Simulation summary

According to LDA, CuMgAsBr in P4/mmm (remark: without LO-TO splitting) has a top zone-centre optical mode of 279 cm⁻¹.
At the PBE+D3(BJ) level, GaInSe2 in R3m (-2.4% biaxial strain parallel to (0001), zero out-of-plane strain) (remark: without LO-TO splitting) shows a top zone-centre optical mode of 274 cm⁻¹.
At the PET-OMat-S (machine-learned potential) level, Ni3FeB4 in Pm (remark: without LO-TO splitting) shows a top zone-centre optical mode of 769 cm⁻¹.
According to PET-OMat-S (machine-learned potential), NaSb in P4/mmm (+2% biaxial strain in the (001) plane) (remark: without LO-TO splitting) has a top zone-centre optical mode of 166 cm⁻¹.
According to PET-OMat-S+D3(BJ) (machine-learned potential), CuPt-ordered InGaP2 in R3m (at 4.5 GPa) (remark: without LO-TO splitting) has a top zone-centre optical mode of 381 cm⁻¹. As measured, InGaP2 (alloy, F-43m) at ambient pressure has a highest zone-centre phonon of 372 cm⁻¹ (infrared transmission).
At the PBEsol level, AgPd3 in I4/mmm (remark: without LO-TO splitting) shows a top zone-centre optical mode of 217 cm⁻¹.
At the SevenNet-0 (machine-learned potential) level, PbSrO3 in Pm-3m (remark: without LO-TO splitting) shows a top zone-centre optical mode of 569 cm⁻¹.
At the PBEsol level, InAgCu2 in F-43m (lattice fixed to that of Li2AgIn) (remark: without LO-TO splitting) shows a top zone-centre optical mode of 134 cm⁻¹.
At the rigid-ion Morse (force field) level, SnSi3O8 in C2 (remark: without LO-TO splitting) shows a top zone-centre optical mode of 1057 cm⁻¹.
At the GFN1-xTB (tight binding) level, Ga5ScN6 in Cm (remark: without LO-TO splitting) shows a top zone-centre optical mode of 553 cm⁻¹.
At the PBE+D3(BJ) level, a freestanding sheet of Bi2SSeTe (biaxial strain ε∥ = +1.5%) (remark: without LO-TO splitting) shows a top zone-centre optical mode of 222 cm⁻¹.
According to CHGNet 0.3.0 (machine-learned potential), K3Cl2Br in P-3m1 (-2% isotropic strain within the (0001) plane) (remark: without LO-TO splitting) has a top zone-centre optical mode of 120 cm⁻¹.
At the PBEsol level, ZrSiO4 in F-43m (-0.5% isotropic strain within the (110) plane) (remark: without LO-TO splitting) shows a top zone-centre optical mode of 1050 cm⁻¹. Measurements on unstrained ZrSiO4 (zircon, tetragonal, I41/amd) find a highest zone-centre phonon of 1008 cm⁻¹ (Raman spectroscopy).
According to PET-OMat-S (machine-learned potential), MnIr3N in Pm-3m (remark: not the ground state; without LO-TO splitting) has a top zone-centre optical mode of 262 cm⁻¹.
According to BLYP, Pb2SSe in P4/mmm (+3% [001] uniaxial strain) (remark: without LO-TO splitting) has a top zone-centre optical mode of 81 cm⁻¹.
According to PBE, SiC in Pmm2 (remark: without LO-TO splitting) has a top zone-centre optical mode of 898 cm⁻¹. As measured, SiC (3-layer polytype, F-43m) has a highest zone-centre phonon of 795 cm⁻¹ (Raman).
According to PBEsol, a freestanding sheet of PtZrS2Se2 (remark: without LO-TO splitting) has a top zone-centre optical mode of 378 cm⁻¹.
According to MACE-MPA-0 (machine-learned potential), zinc-blende GaAs in F-43m (+2% [111] uniaxial strain) (remark: without LO-TO splitting) has a top zone-centre optical mode of 245 cm⁻¹. Experiment gives unstrained GaAs (F-43m) a highest zone-centre phonon of 269 cm⁻¹ (far-infrared ellipsometry).
At the PBEsol level, RuNiAl2 in P4/mmm (-1% biaxial strain in the (001) plane) (remark: without LO-TO splitting) shows a top zone-centre optical mode of 383 cm⁻¹.
At the PET-OMat-S (machine-learned potential) level, NiTa3Si4 in Pm (remark: without LO-TO splitting) shows a top zone-centre optical mode of 455 cm⁻¹.
According to r²SCAN, cubic Laves phase Pd2Sr in Fd-3m (remark: without LO-TO splitting) has a top zone-centre optical mode of 211 cm⁻¹.
According to PBEsol, SnPbSeTe in R3m (remark: without LO-TO splitting) has a top zone-centre optical mode of 122 cm⁻¹.
At the PBE level, Zn3CdS2Se2 in P3m1 (-1.2% isotropic strain within the (0001) plane) (remark: without LO-TO splitting) shows a top zone-centre optical mode of 308 cm⁻¹.
At the PBEsol level, HgCdSSe in P3m1 (+1.6% [0001] uniaxial strain) (remark: without LO-TO splitting) shows a top zone-centre optical mode of 252 cm⁻¹.